{"compound": "AlTaOs2", "space_group": "Fm-3m", "method": "DFT-HSE06", "calculated least direct gap [eV]": 0.91, "density [g/cm³]": 16.62, "energy above competing phases [meV/atom]": -241}
{"compound": "Mg2PN3", "space_group": "Cmc21", "method": "DFT-r2SCAN", "calculated least direct gap [eV]": 5.02}
{"compound": "AlIr2Sb3Te2", "space_group": "Pc", "method": "DFT-HSE06", "calculated least direct gap [eV]": 0.77}
{"compound": "MgSi7C7", "space_group": "P3m1", "method": "DFT-HSE06", "calculated least direct gap [eV]": 3.88, "density [g/cm³]": 3.19, "energy above competing phases [meV/atom]": 36}
{"compound": "Sr4Ag2HgCd3V6O24", "space_group": "C2/c", "method": "DFT-HSE06", "calculated least direct gap [eV]": 3.68}
{"compound": "cubic SnBaO3", "space_group": "Pm-3m", "experiment": "smallest direct gap = 3.5 eV (cubic perovskite, approximate), band gap = 3.0 eV (cubic perovskite, indirect, approximate), density = 7.23 g/cm³ (calculated from lattice parameter)", "method": "DFT-HSE06", "calculated least direct gap [eV]": 3.05, "calculated band gap with spin-orbit coupling [eV]": 2.61, "density [g/cm³]": 7.21, "energy above competing phases [meV/atom]": -27}
{"compound": "kyanite (Al2SiO5)", "experiment": "band gap = 9.4 eV (kyanite, 300 K, normal-incidence specular reflectance)", "method": "DFT-HSE06", "calculated least direct gap [eV]": 7.82}
{"compound": "NaGeTe2", "space_group": "P2/c", "method": "DFT-HSE06", "calculated least direct gap [eV]": 1.51}
{"compound": "Li5HfTa6O12F3", "space_group": "P-6c2", "method": "DFT-HSE06", "calculated least direct gap [eV]": 1.71}
{"compound": "MoO3", "space_group": "P212121", "experiment": "MoO3 (orthorhombic alpha-MoO3, Pnma): smallest direct gap = 3.2 eV (nanostructure, diffuse reflectance spectroscopy)", "method": "DFT-HSE06", "calculated least direct gap [eV]": 2.97}
{"compound": "Sn4Ga3Hg2Cu3Te16", "space_group": "P-4", "method": "DFT-HSE06", "calculated least direct gap [eV]": 1.05, "density [g/cm³]": 5.96, "energy above competing phases [meV/atom]": 20}
{"compound": "cubic Mg2Ge", "experiment": "smallest direct gap = 1.64 eV (antifluorite, E0 transition at k = 0, tentative assignment, electroreflectance), band gap = 0.54 eV (antifluorite, 298 K, indirect), density = 3.086 g/cm³", "method": "DFT-HSE06", "calculated least direct gap [eV]": 1.72, "calculated band gap with spin-orbit coupling [eV]": 0.45, "density [g/cm³]": 3.10, "energy above competing phases [meV/atom]": -74}
{"compound": "Cs2LuGaO4", "space_group": "P1", "method": "r2SCANh", "calculated least direct gap [eV]": 4.06, "density [g/cm³]": 5.47}
{"compound": "Ta2SrO6", "space_group": "C2/m", "experiment": "Ta2SrO6 (orthorhombic, Pnma): band gap = 4.4 eV", "method": "DFT-HSE06", "calculated least direct gap [eV]": 5.83, "calculated band gap with spin-orbit coupling [eV]": 5.82, "density [g/cm³]": 6.83, "energy above competing phases [meV/atom]": 38}
{"compound": "Sn12CdTe10S3", "space_group": "R3", "method": "DFT-r2SCAN", "calculated least direct gap [eV]": 0.74}
{"compound": "Ta6Be2MgO11", "space_group": "P-3m1", "method": "DFT-HSE06", "calculated least direct gap [eV]": 1.56}
{"compound": "BiGd3O3", "space_group": "C2/m", "method": "DFT-HSE06", "calculated least direct gap [eV]": 0.96}
{"compound": "IrPTe", "space_group": "P213", "method": "DFT-HSE06", "calculated least direct gap [eV]": 2.24}
{"compound": "Mg5Sn3C2N10", "space_group": "R-3m", "method": "DFT-HSE06", "calculated least direct gap [eV]": 3.38}
{"compound": "KSnSb", "space_group": "P63mc", "method": "DFT-HSE06", "calculated least direct gap [eV]": 0.78, "density [g/cm³]": 4.16, "energy above competing phases [meV/atom]": 27}
{"compound": "Ge2TeI2", "space_group": "R-3m", "method": "DFT-r2SCAN", "calculated least direct gap [eV]": 1.40, "calculated band gap with spin-orbit coupling [eV]": 1.18}
{"compound": "Nb4TaNi4Sb3O24", "space_group": "P-1", "method": "r2SCAN+U", "calculated least direct gap [eV]": 3.12}
{"compound": "BHSe", "space_group": "Pnnm", "method": "HSE06+D3", "calculated least direct gap [eV]": 4.10, "density [g/cm³]": 3.91}
{"compound": "CaSnTe2", "space_group": "C2/m", "method": "DFT-HSE06", "calculated least direct gap [eV]": 1.33, "calculated band gap with spin-orbit coupling [eV]": 1.10}
{"compound": "InZnAsTe", "space_group": "R3m", "method": "DFT-HSE06", "calculated least direct gap [eV]": 1.02}
{"compound": "Tl4Ge8S3", "space_group": "R-3m", "method": "DFT-HSE06", "calculated least direct gap [eV]": 0.62}
{"compound": "WIn2O4", "space_group": "P-3m1", "method": "DFT-HSE06", "calculated least direct gap [eV]": 3.56, "calculated band gap with spin-orbit coupling [eV]": 3.08, "density [g/cm³]": 5.56, "energy above competing phases [meV/atom]": 133}
{"compound": "Sr2GaSbO6", "space_group": "I4/m", "experiment": "density = 6.22 g/cm³ (tetragonal)", "method": "DFT-HSE06", "calculated least direct gap [eV]": 3.32, "density [g/cm³]": 6.32, "energy above competing phases [meV/atom]": 13}
{"compound": "Cd4SbPI2", "space_group": "Pc", "method": "r2SCAN+rVV10", "calculated least direct gap [eV]": 1.33}
{"compound": "Be4GeTe5", "space_group": "P3m1", "method": "HSEsol", "calculated least direct gap [eV]": 2.19, "density [g/cm³]": 5.39, "energy above competing phases [meV/atom]": 42}
{"compound": "ZnPo", "space_group": "F-43m", "method": "DFT-HSE06", "calculated least direct gap [eV]": 0.47}
{"compound": "Sc2O2Te", "space_group": "P21/m", "method": "DFT-HSE06", "calculated least direct gap [eV]": 2.47}